First-principles data

Rh2CuAl in Pmm2, no. 25 was studied in PBE, where its formation energy per atom equals -0.40 eV atom⁻¹.

Within r2SCAN, Rb2PtGe2 in P-3m1, no. 164 is found to have a formation energy per atom of -0.13 eV atom⁻¹.

Ti2RuC in P63/mmc, no. 194 was studied in MACE-MPA-0 (machine-learned potential), where its formation energy per atom equals -0.61 eV atom⁻¹.

AgTlI2 in I4/mcm, no. 140 was studied in PBEsol, where its formation energy per atom equals -0.55 eV atom⁻¹.

α-MoB2 was studied in PBE, where its formation energy per atom equals -0.30 eV atom⁻¹. When it is measured, the formation enthalpy is -96.2 kJ/mol (hexagonal, 298 K).

Within PBE, RhCu in Pmmn, no. 59 (remark: doubtful: it includes the strain energy of another functional's geometry) is found to have a formation energy per atom of 0.09 eV atom⁻¹.

Within LDA, BeSnS2 in P-4m2, no. 115 is found to have a formation energy per atom of -0.53 eV atom⁻¹.

Within r2SCAN, CoAuAl2 in Fm-3m is found to have a formation energy per atom of -0.26 eV atom⁻¹.

CaMg2C3N6 in C2/m, no. 12 was studied in PET-OMAD-S (machine-learned potential), where its formation energy per atom equals -0.77 eV atom⁻¹.

ZrAl2 in P6/mmm, no. 191 was studied in PBE, where its formation energy per atom equals -0.44 eV atom⁻¹. Experiment gives ZrAl2 (P63/mmc) a formation enthalpy of -147 kJ/mol, or -0.508 eV per atom (give or take 0.024, at 298 K, from a review of thermodynamic studies).

Within r2SCAN, TiVSiGe in Cmm2 is found to have a formation energy per atom of -0.34 eV atom⁻¹.

AuCu3-type ScIn3 in Pm-3m was studied in TPSS (remark: doubtful: it includes the strain energy of another functional's geometry), where its formation energy per atom equals -0.34 eV atom⁻¹.

Within PBEsol+SOC, ThCr2Si2-type YIr2Si2 is found to have a formation energy per atom of -1.11 eV atom⁻¹.

Within PBEsol, In2PN in R3m is found to have a formation energy per atom of 0.06 eV atom⁻¹.

Within MACE-MPA-0 (machine-learned potential), HfTiNbN3 in I4mm, no. 107 is found to have a formation energy per atom of -1.52 eV atom⁻¹.

TiW2Al in P4/mmm was studied in PET-OMAD-S (machine-learned potential), where its formation energy per atom equals 0.07 eV atom⁻¹.

CaBr2 in Fm-3m, no. 225 was studied in PBE+D3, where its formation energy per atom equals -2.27 eV atom⁻¹. Experiment gives CaBr2 (Pnnm) a formation enthalpy of -682.8 kJ/mol.

Within PBEsol, Cd2ZnS2Se in I-4m2, no. 119 is found to have a formation energy per atom of -0.64 eV atom⁻¹.

TiPt2Al in P4mm, no. 99 was studied in r2SCAN, where its formation energy per atom equals -0.93 eV atom⁻¹.

WSi2C3 in P3m1 was studied in r2SCAN, where its formation energy per atom equals 0.06 eV atom⁻¹.

Pb2ZnSe2Te in I4/mmm, no. 139 was studied in WC (remark: doubtful: it includes the strain energy of another functional's geometry), where its formation energy per atom equals -0.36 eV atom⁻¹.

Within SevenNet-l3i5 (machine-learned potential), NiAl5 in P4/mmm, no. 123 is found to have a formation energy per atom of -0.25 eV atom⁻¹.

Within PBEsol, NiCuSn in P3m1, no. 156 is found to have a formation energy per atom of 0.24 eV atom⁻¹.

Mo3Ag in Pm-3m, no. 221 was studied in PBE, where its formation energy per atom equals 0.41 eV atom⁻¹.